Benchmark for C2H6Cd (P21/c)

Volume. Calculations give 10.13 Å³/atom with r²SCAN+D3(BJ)-ATM, 10.8 Å³/atom with SevenNet-l3i5+D3(BJ) (machine-learned potential), 9.332 Å³/atom with PET-OMAD-S+D3(BJ) (machine-learned potential), 11.13 Å³/atom with optPBE-vdW, 10.14 Å³/atom with r²SCAN+D4+SOC, 10.24 Å³/atom with PET-OMat-S+D3(BJ) (machine-learned potential), 9.099 Å³/atom with LDA, 10.85 Å³/atom with HSE06+D3, 9.991 Å³/atom with r²SCAN+D3(BJ), 10.32 Å³/atom with vdW-DF3-opt2, 9.902 Å³/atom with r²SCAN+rVV10, 10.31 Å³/atom with rVV10, 10.42 Å³/atom with HSE06+D3(BJ) and 10.77 Å³/atom with rev-vdW-DF2. Experiment gives 11.16 Å³/atom (150 K, diffraction).